In the lab, bulk Bi2Se2Te (alloy, R-3m) shows a band gap of 0.25 eV (ARPES at 10-80 K).
Task: estimate the hybrid DFT (HSE06) result for the (1 0 0) surface of Bi2Se2Te (space group #71) (10.6 Å thin film).
Answer: theoretical smallest valence-to-conduction band gap at the same k-point 0.818 eV

Task: estimate the vdW-DF2 result for AgSnCrSe3 (space group Cmcm).
Answer: magnetization M 0.50 Bohr magnetons per atom